Calculated properties

Calculations on rock salt GeSe in #225 with LDA yield a mean atomic volume of 21.0 Å³ per atom. As measured, GeSe (Pnma) has a volume of 22.91 Å³/atom (diffraction).

With PBEsol, we obtain for K2S2O4ClF in #6 (-1% uniaxial strain along [100]) (remark: doubtful) an electron effective mass of 0.46 m_e.

Calculations on the tungsten vanadium nitride W2VN3 in #31 (on the lattice of Nb2VN3) with PBE yield a near-Fermi-level density of states (DOS, window half-width ≈ 0.4 eV) of 0.555 states/eV per atom.

Calculations on Ga3AlB2N6 in #8 with LAK yield a mean atomic volume of 9.6 Å³ per atom.

Calculations on the lead thallium niobium oxide Pb2TlNbO6 in #38 with r2SCAN yield an electron effective mass of 0.50 m_e.

Calculations on the zirconium niobium nitride ZrNbN2 in #25 with PET-OMAD-S (machine-learned potential) (remark: without LO-TO splitting) yield a top zone-centre optical mode of 548 cm-1.

Calculations on the cadmium magnesium zinc oxide Cd3MgZn2O6 in #157 (-1% uniaxial strain along [11-20]) with r2SCAN yield a frequency of the lowest Γ-point optical mode (negative values denote imaginary frequencies) of 70.05 cm-1.

Calculations on Ti12BCSi4 in P-62m (+1.6% biaxial strain in the (0001) plane) with SevenNet-l3i5 (machine-learned potential) yield a strain energy per atom of 5.466 meV per atom and a direction-averaged in-plane stress σ_ip (positive for tension) of 3.692 GPa.

With PBE+U, we obtain for the lithium yttrium vanadium oxide LiYVO4 in #129 a lattice parameter a of 3.758 angstrom and a lattice constant c of 11.77 angstrom.

Calculations on Hf2InC MAX phase in #194 (+4.5% biaxial strain in the (0001) plane) with PBE yield a lattice parameter a of 3.474 angstrom, a lattice constant c of 14.55 angstrom, a calculated density of 10.56 g cm⁻³, a mean nearest-neighbour (NN) spacing of 2.538 angstrom, a shortest bond length from C to its first coordination sphere of 2.327 angstrom and a largest C–ligand distance in the first coordination shell of 2.327 angstrom. In experiments on unstrained Hf2InC (MAX phase, P63/mmc), a = 3.3, c = 14.73 Å. In experiments on unstrained Hf2InC (P63/mmc), the density is 11.57 g/cm³ (theoretical density from lattice parameters).

With PBEsol, we obtain for NbMo3N4 in P-6m2 (P-6m2 order with 6% unlike pairs) a near-Fermi-level density of states (DOS, window half-width ≈ 0.4 eV) of 0.444 states/eV per atom.

With WC, we obtain for MoSiC2 in P3m1 an average Fermi velocity of 3.419 10⁵ m/s.

Calculations on RbGeBrI2 in #8 (+3.6% uniaxial strain along [001], other dimensions held) with PBE yield a reciprocal of the direction-averaged inverse hole effective mass of 0.359 m_e and an applied uniaxial stress (σ > 0 for tension) of 0.406 GPa.

Calculations on the lithium copper silicide LiCuSi2 in #63 with PBE yield a mean atomic volume of 15.4 Å³ per atom.

With HSE06@PBE, we obtain for zinc-blende GaP in F-43m a computed energy gap of 2.32 eV. Experiment gives it a band gap of 2.25 eV (p-type).

Calculations on Ruddlesden–Popper Sr3V2O7 (+1% uniaxial strain along [001]) with PBEsol yield a near-Fermi-level density of states (DOS, window half-width ≈ 0.4 eV) of 0.301 states/eV per atom, a strain energy per atom of 0.702 meV per atom and an applied uniaxial stress (σ > 0 for tension) of 2.205 GPa.

With RPBE, we obtain for the zirconium tungsten titanium silicide Zr2WTiSi4 in #6 (-2.4% uniaxial strain along [100]) a near-Fermi-level density of states (DOS, window half-width ≈ 0.2 eV) of 0.563 states/eV per atom.

With HSE06@PBE, we obtain for an ultrathin sheet of HfW2S3Se3 (+1.5% biaxial strain in its plane) a computed energy gap of 0.73 eV.

With PBE, we obtain for zinc-blende CdS in F-43m (+1.5% biaxial strain in the (111) plane) (remark: without LO-TO splitting) a top zone-centre optical mode of 211 cm-1. When CdS (F-43m) is measured, the highest zone-centre phonon is 246 cm⁻¹ (film, 4.1 nm, 100 K, in situ resonant Raman).

Calculations on Cd3Mg3S4Se2 in #156 with PET-OMAD-S (machine-learned potential) yield a frequency of the lowest Γ-point optical mode (negative values denote imaginary frequencies) of 24.67 cm-1.

With PBEsol, we obtain for La3Al3N2O6 in #8 (-1.2% uniaxial strain along [001]) a largest Al–ligand distance in the first coordination shell of 1.914 angstrom and a strain averaged over the two transverse directions of 0.362 %.

Calculations on Ti5Mo2C3N4 in #8 (-3% biaxial strain in the (001) plane) with MACE-MPA-0 (machine-learned potential) yield a mean atomic volume of 9.5 Å³ per atom.

With PBE, we obtain for the hafnium titanium oxide HfTi3O8 in #71 (+1.5% uniaxial strain along [010]) a mean atomic volume of 11.3 Å³ per atom.

With PBE, we obtain for the cadmium gallium carbide Cd3GaC in #221 a frequency of the lowest Γ-point optical mode (negative values denote imaginary frequencies) of -98.80 cm-1.

With PET-OMat-S (machine-learned potential), we obtain for VMoGe2Si2 in F222 (remark: without LO-TO splitting) a top zone-centre optical mode of 393 cm-1.

Calculations on Hf2ZrTiO8 in C2/m (-1.5% biaxial strain in the (001) plane) with PBE yield a strain energy per atom of 5.469 meV per atom and a direction-averaged in-plane stress σ_ip (positive for tension) of -4.592 GPa.

Calculations on the lutetium gallium oxide LuGaO3 in #156 (-3.6% biaxial strain in the (0001) plane) with PBEsol (remark: doubtful) yield a lattice parameter a of 3.184 angstrom, a lattice constant c of 6.753 angstrom and a mean nearest-neighbour (NN) spacing of 1.938 angstrom.

Calculations on a sheet of MnBi2Se4 with HSE06 yield a computed energy gap of 1.58 eV.

With PBE, we obtain for the copper manganese bismuth telluride CuMn2BiTe4 in #8 (+1.5% biaxial strain in the (010) plane) a magnetization M of 1.24 μB/atom.

Calculations on the indium aluminum phosphide In6AlP7 in #160 with PET-MAD-S 1.6 (machine-learned potential) yield a bulk modulus of 67 GPa.

Calculations on SnGe3S4 in C2/m (-3% biaxial strain in the (001) plane) with PBEsol yield a strain energy per atom of 13.31 meV per atom and a direction-averaged in-plane stress σ_ip (positive for tension) of -3.142 GPa.

With PBEsol, we obtain for B2NAs in #115 a Hill shear modulus of 173.3 GPa, a Young's modulus (Voigt–Reuss–Hill average) of 406.3 GPa, an elastic stiffness c11 of 437.5 GPa, an elastic stiffness c12 of 56.24 GPa, an elastic stiffness c13 of 106.8 GPa and an elastic stiffness c33 of 446.0 GPa.